Simulation summary

crystal; symmetry; case; measured; functional; remark; result
TiSi2O6; C2; -; -; SevenNet-l3i5 (machine-learned potential); -; volume 15 Å³/atom
Sr2NbSnO6; P4/mmm; -; -; PBE; -; energy of formation -2.4 eV/atom
BaZrO2I2; P4mm; -; -; PBE; doubtful; hole mass (harmonic mean over directions) 0.715 m_e
ordered Mg0.75Zn0.25O; P4/mmm; -; -; revPBE+U; -; energy relative to the R-3m structure -2.77 meV/atom
CsPbBr2Cl; P4/mmm; -1.6% biaxial strain in the (100) plane; unstrained CsPbBr2Cl (alloy, Pnma): band gap = 2.59 eV; r2SCAN; -; computed smallest direct gap 1.876 eV
zinc oxide (ZnO); F-43m; -; band gap = 3.27 eV (zinc blende); PBE; -; computed band gap 0.7 eV
cubic lead titanate; Pm-3m; pressurized to 4 GPa; PbTiO3 (tetragonal perovskite, P4mm) at ambient pressure: highest zone-centre phonon = 626.8 cm⁻¹ (ceramic, 300 K, unpolarised Raman); PBE; without LO-TO splitting; top optical phonon 483 cm-1
PtCu3Al4; P4/mmm; under biaxial strain of +1.5% in the (001) plane; -; PBEsol; -; strain normal to the (001) plane -1.683 %
hexagonal close-packed aluminum; -; under biaxial strain of -0.5% in the (0001) plane; -; PBEsol; -; lowest optical phonon at the zone centre (negative if imaginary) 138.3 cm⁻¹
ordered Hf0.25Ti0.75O2; Immm; -; -; PBE; -; "lattice constant a 6.633 Å; lattice constant b 6.676 Å; lattice constant c 12.15 Å; density 5.556 g/cm³; mean distance to the nearest neighbour 1.970 Å; shortest distance from Hf to its first shell of neighbours 2.072 Å"
PtPdSe4; P2/m; -; -; rev-vdW-DF2; -; mean distance from the Se site to its 3 nearest neighbours 2.541 Å
ordered MoS1.75Se0.25; R3m; -; -; PBEsol; doubtful: it includes the strain energy of another functional's geometry; energy of formation -0.7 eV/atom
IrCoCu4Al6; P2/m; -; -; CHGNet 0.3.0 (machine-learned potential); -; volume 14 Å³/atom
Ta6GaPb; Pm-3; lattice fixed to that of V6GaPb; -; PBEsol; -; computed band gap 0.0 eV
O3-NaCoO2; R-3m; +3% uniaxial strain along [1-100], other dimensions held; -; PBEsol; doubtful; hole mass (harmonic mean over directions) 5.099 m_e
cubic perovskite lanthanum chromite; -; -; -; MS2; not the ground state; net moment 0.6 μB/atom
BaMnSb2; I4/mmm; -; volume = 31.22 Å³/atom (diffraction); r2SCAN+rVV10; -; volume 30 Å³/atom
TiNbAl6; C2/m; -; -; PET-OMat-S (machine-learned potential); -; "shear modulus (Hill average) 85.60 GPa; Young's modulus (Hill average) 205.6 GPa"
PtSiCSn; P3m1; pressurized to 3 GPa; -; r2SCAN+SOC; -; density of states within about 0.2 eV of the Fermi level 0.312 states/eV per atom
MgZn2O3; P3m1; at 8 GPa; -; rigid-ion Morse (force field); -; volume 11 Å³/atom
CaPbPI; Pmm2; -; -; PBE0; doubtful: the step to a band edge, which was taken from another method's bands, may not hold here; computed band gap 1.1 eV
Ni4B3; C2/c; -1.5% biaxial strain in the (100) plane; unstrained Ni4B3 (C2/c): volume = 8.52 Å³/atom (diffraction); PBE; -; volume 8 Å³/atom
PdAuSn8; C222; -0.8% uniaxial strain along [010]; -; PBEsol; -; computed band gap 0.0 eV
BaMg3Al2Nb2O12; I4mm; -; -; r2SCAN; -; volume 13 Å³/atom